compound & symmetry & system & functional & remark & result & measured \\
\hline
the reaction CCHCC* → CHC* + C2* on Ru(10-15) & - & - & optB88-vdW//rev-vdW-DF2 & the same calculation in rev-vdW-DF2 missed its lab check & activation energy from the adsorbed reactant 0.61 eV & - \\
the gas-phase dissociative electron attachment e⁻ + SiMe2Br → SiMe2⁻ + Br & - & - & r2SCAN-D4//ωB97X-D3(BJ) & not checked against measurements & thermodynamic threshold energy at 0 K 2.79 eV & - \\
unsupported (110) nanosheet comprising 6 cationic layers of t-HfO$_{2}$ (P42/nmc) & - & indexed on a 3.6 × 3.6 × 5.2 Å cell, with 1 × (O replaced by 2 F) on each face per 26 Å² cell & HSE06 on r2SCAN+rVV10 geometries & not checked against measurements & energy of the parent bulk crystal relative to the bulk monoclinic (P21/c) phase 154.7 meV per cation & - \\
bare β-Si3N4(0001) & - & surface N atom (bonded to 2 Si, and to Al of the adsorbate; 0.4 Å below the adsorbate-free surface's top heavy atom; one of 3 alike) beside reacted AlMe2Cl (split into Al (on N), 2 × CH3 (on Si) and Cl (on Si)), coverage 0.67 per nm² & HSE06 ΔSCF on r2SCAN+rVV10 geometries & its lab check passed, but had no case like this; the surface is metastable, as it has a lower form; other products may be lower & N 1s XPS peak position on a binding-energy scale zeroed at the adsorbate-free surface's vacuum level and calibrated with one measured line 402.56 eV; N 1s core-level shift with respect to the substrate line -0.10 eV & - \\
the aqueous conversion of [Sc(OH)2(H2O)4]⁺ (octahedral, singlet) to [Sc(OH)2(H2O)5]⁺ (pentagonal bipyramidal, singlet) & - & balanced by liquid water & ωB97M-V/SMD//B3LYP-D4 with no outer waters & not checked against measurements; a structure keeps a stray imaginary mode & ΔG°(25 °C) 21.6 kJ/mol & - \\
indium phosphide InP & - & Na substituting for In & HSE06 & - & emission linewidth at 300 K for electron capture by the -1 charge state 0.27 eV & - \\
C6* chain scission to CCCC* and C2* over Al-terminated Al$_{3}$Ta(110) & - & chain-C6: a chain of bare carbon atoms & r2SCAN+rVV10//rev-vdW-DF2 & the same calculation in rev-vdW-DF2 missed its lab check & activation energy from the adsorbed reactant 1.25 eV & - \\
low-cristobalite SiO$_{2}$ (101) facet terminated by single silanols at 4.9/nm² & - & C atom (in C6H6N; bonded to N and 2 C) of the adsorbed product of the step OH* + aniline → NHPh* + H2O, coverage 0.61 per nm² & HSE06 ΔSCF on r2SCAN+rVV10 geometries & not checked against measurements; the product may have lower forms & ΔBE(C 1s) vs. C bonded to N and 2 C in C6H5NH2(g) 0.11 eV & - \\
intermediate complex in the ligand exchange MoBr$_{4}$ + Al(CH$_{3}$)$_{2}$Cl → MoBr$_{3}$Cl + Al(CH$_{3}$)$_{2}$Br in the gas phase & - & triplet, with both the old and the new bonds & ωB97X-D3(BJ) & - & Mo–Br distance (bond broken in the reaction) 2.47 Å; Mo–Br Mayer BO (bond cleaved in the reaction) 0.84; Al–Cl distance (bond broken in the reaction) 2.24 Å; Al–Cl Mayer BO (bond cleaved in the reaction) 0.69; Mo–Cl distance (bond formed in the reaction) 2.54 Å; MBO of the Mo–Cl bond that forms in the reaction 0.55 & - \\
rhombohedral MoS$_{2}$ & - & W at an interstitial site & r2SCAN+rVV10 with HSE06 band edges & a lower state may be missing; a further charge may be stable & highest thermodynamically stable charge state 2 e; q$_{min}$ (lowest stable charge state) 0.00 e & - \\
MoO(OH) adsorbed on Si-terminated hexagonal MoSi2(10-11) & - & - & rev-vdW-DF2 & this method missed its lab check & reaction energy of formation from solid molybdenum, gaseous H$_{2}$O and gaseous H$_{2}$ -1.81 eV & - \\
amorphous Al2O3 with 7.2 OH per nm² & - & Mo(C6H6)2 adsorbed on a full inhibitor layer of (dimethylamino)trimethylsilane (bound by SiMe3(NMe2) + H* → SiC3H9* + C2H7N; 2.7 per nm²), 1.11 nm² cell & transition-state theory on HSE06-D3(BJ)//r2SCAN+rVV10 & not checked against measurements; a structure isn't fully relaxed; one patch of a glass that a learned potential made; the slab has a lower form; with estimated vibrations & k$_{B}$ T² d ln k$_{des}$/dT for molecular desorption at 250 °C 0.56 eV; log10[k$_{des}$,mol (s⁻¹)] at 150 °C 9.7; log10[k$_{des}$,mol (s⁻¹)] at 250 °C 11.0; log10[k$_{des}$,mol (s⁻¹)] at 350 °C 11.9 & - \\
adlayer of CH$_{2}$CHCH$_{2}$ on the Si-terminated (011) surface of MnP-type RhSi (lattice parameters b < a < c) & - & 1.58 nm² cell & optB88-vdW//rev-vdW-DF2 & not checked against measurements & average formation energy per adsorbate with respect to CH$_{4}$ and H$_{2}$ gases, 6.3 adsorbates/nm² 2.62 eV; average formation energy per adsorbate with respect to CH$_{4}$ and H$_{2}$ gases, 7.6 adsorbates/nm² 2.98 eV & - \\
gas-phase dissociative ionization e⁻ + Co(acac)3 → Co(acac)2 + acac⁺ (rearranged) + 2 e⁻ & - & acac: acetylacetonato & B2GP-PLYP-D3(BJ)//ωB97X-D3(BJ) & not checked against measurements & thermodynamic threshold energy at 0 K 9.93 eV & - \\
monoclinic ZrO$_{2}$, space group P21/c, doped with aluminum (6.25% of cation sites) and containing 1.56% compensating oxygen vacancies & - & clamped to the polar phase's (001) plane at +1% biaxial strain, in its own lowest orientation, one quasi-random Zr30Al2O63 cell & r2SCAN & not checked against measurements & min(a$_{pc}$, b$_{pc}$, c$_{pc}$) 5.105 Å; b$_{pc}$ (a$_{pc}$ ≤ b$_{pc}$ ≤ c$_{pc}$) 5.186 Å; longest edge of the pseudocubic cell 5.329 Å & - \\
Ti$_{3}$Rh$_{5}$ intermetallic & Pbam & axes c < a < b & r2SCAN & - & unit-cell parameter a 5.368 Å; lattice parameter b 10.408 Å; c-axis lattice parameter 4.110 Å & a = 5.36, b = 10.42, c = 4.08 Å (diffraction, on the paper's own axes) \\
gaseous Ga(allyl)Me & - & name: (allyl)(methyl)gallium & ωB97M-V without VV10//ωB97X-D3(BJ) & - & total dipole moment 0.69 D & - \\
process e⁻ + TiF(NH$_{2}$) → TiF + NH$_{2}$⁻ (dissociative attachment, gas phase) & - & - & ωB97M-V//ωB97X-D3(BJ) & not checked against measurements & thermodynamic threshold energy at 0 K 3.33 eV & - \\
gas-phase ligand exchange Pt(acac)2 + SiH2Cl2 → Pt(acac)Cl + SiH2ClOC(CH3)(CHC(CH3)(O)) & - & acac: acetylacetonate & PBE0-D3(BJ)//ωB97X-D3(BJ) & not checked against measurements & 298 K reaction enthalpy 129.8 kJ/mol & - \\
amorphous form of InGaZnO$_{4}$ & - & O atom (bonded to 3 Ga and 1 Zn; 2.65 Å from the defect) at an O vacancy holding one H (charge +1; as H on metal; the missing O was bonded to 1 In, 2 Ga and 1 Zn; nearest metals Ga at 1.9 Å, Zn at 2.1 Å, In at 2.3 Å, Ga at 2.5 Å and Ga at 2.9 Å) & LAK on r2SCAN geometries & such values missed their lab check; a learned potential made the glass & ¹⁷O C_Q -2.86 MHz & - \\
COS adsorbed on Si(100)-(2×1), with one H on each dimer atom & - & coverage 0.85 per nm², intact & RPBE-D3//r2SCAN+rVV10 & not checked against measurements; at best metastable, as a reacted form is lower in r2SCAN+rVV10 & E$_{ad}$ (negative values indicate attraction to the surface) -0.17 eV & - \\
lanthanum-doped wurtzite Al$_{0.67}$Sc$_{0.33}$N (4.17% of cation sites) & - & stress-free, one quasi-random Al30Sc16La2N48 cell, uniform polarization reversal through the layered hexagonal structure & r2SCAN+rVV10 & not checked against measurements & polarisation switching barrier 131.0 meV per formula unit; energy of the switched state relative to the initial state, with the dopant sites unchanged 6.4 meV per formula unit; spontaneous polarisation along c, taken as half the switched charge 107.5 μC/cm2 & - \\
In-Ga-Zn oxide (amorphous, 5:1:6 metal atomic ratio) & - & Zn atom (neighbours O at 1.95, 1.98 and 2.08 Å; nearest metal Zn at 2.77 Å; 1.77 Å from the defect) with the most spin in its sphere at an O vacancy (charge +1; the missing O was bonded to 1 In, 1 Ga and 2 Zn; nearest metals Zn at 1.8 Å, Zn at 1.8 Å, In at 2.6 Å, Ga at 2.9 Å and Zn at 3.5 Å) & HSE06 on r2SCAN geometries & not checked against measurements; a learned potential made the glass; it may ionize in a larger cell; the isotropic part lacks core polarization; this form is never the stable one in HSE06 & contact hyperfine coupling to the Zn-67 nucleus 268 MHz; principal ⁶⁷Zn HFCC (smallest in magnitude) 258 MHz; ⁶⁷Zn HFC tensor principal value of intermediate magnitude 261 MHz; largest-magnitude principal value of the ⁶⁷Zn hyperfine tensor 286 MHz & - \\
2×1-reconstructed Ge(100) with OH and H sharing each dimer and no alternation of the OH side along the row & - & reaction O-H* + GaMe3 → O-GaMe2* + CH4 (first ligand exchange), 1.28 nm² cell & transition-state theory on HSE06-D3(BJ)//r2SCAN+rVV10 & r2SCAN+rVV10 missed its lab check on barriers & log10 k$_{ads}$→TS (k in s⁻¹) at 400 °C 5.9 & - \\
barium palladium arsenide BaPdAs & P-6m2 & - & PBEsol & without dispersion, so weakly bound layers or chains may lie too far apart & unit-cell parameter a 4.311 Å; c-axis lattice parameter 4.710 Å & - \\
vacuum-separated Hf$_{0.5}$Zr$_{0.5}$O$_{2}$ (100) slab containing 7 cation layers and constructed from the monoclinic structure (space group P21/c) & - & Hf and Zr in alternate planes, bare & HSE06 on r2SCAN+rVV10 geometries & not checked against measurements; the k-mesh can miss a band edge & electron affinity E$_{ea}$ of the termination with the higher vacuum energy, using the bulk conduction band edge 3.21 eV; electron affinity from the bulk CBM at the surface with the lower vacuum level 2.96 eV & - \\
gas-phase reaction MoOCl4 + Si(OH)(OSiH3)3 → MoO(OSi(OSiH3)3)Cl3 + HCl & - & second reactant: a molecular model of a lone silanol; surface modeled: silica & transition-state theory with Eckart tunneling on PBE0-D3(BJ)//ωB97X-D3(BJ) & not checked against measurements & log10 of the high-pressure-limit rate constant (cm³ molecule⁻¹ s⁻¹) at 100 °C -17.5; log10 of the high-pressure-limit rate constant (cm³ molecule⁻¹ s⁻¹) at 200 °C -17.4; log10 of the high-pressure-limit rate constant (cm³ molecule⁻¹ s⁻¹) at 300 °C -17.2; log10 of the high-pressure-limit rate constant (cm³ molecule⁻¹ s⁻¹) at 400 °C -17.1 & - \\
Cu$_{2}$O(100) with 5.6 bridging OH/nm² (model of native copper oxide) & - & trimethoxy(propyl)silane adsorbed, 1.43 nm² cell, gas at 10 Pa & transition-state theory on optB88-vdW//r2SCAN+rVV10 & not checked against measurements & log10 θ$_{mol}$,eq (fractional, non-reactive) at 250 °C -4.8 & - \\
C & Fd-3m & H on C's site & r2SCAN with HSE06 band edges & an unsure finite-size correction; the host's gap may be too narrow; this method missed its lab check & double acceptor level (2-/1-) above E$_{v}$ 4.50 eV; double acceptor level (2-/1-) below E$_{c}$ 0.80 eV & - \\
the 180° domain wall on (010) in polar orthorhombic (Pca21) Hf0.750Zr0.250O2 & - & with the tetragonal pattern kept and the polar layers in register, one random arrangement of 216 sites & PBEsol on r2SCAN+rVV10 geometries & not checked against measurements & domain wall energy density 371 mJ/m²; mean barrier for the wall to move one step, held flat (with oxygen staying in its cation tetrahedron) 56 mJ/m² & - \\
dissociative attachment of a free electron to an isolated OsCl molecule producing Os and Cl⁻ & - & - & ωB97M-V//ωB97X-D3(BJ) & not checked against measurements; includes a large, rough spin-orbit shift & thermodynamic threshold energy at 0 K -0.06 eV & - \\
elementary step RhF$_{2}$* + H* → RhF* + HF* on Al/Rh-terminated RhAl(110) & - & - & rev-vdW-DF2 & this method puts whole depositions too far uphill & ΔE of reaction with adsorbates at infinite separation 1.25 eV & - \\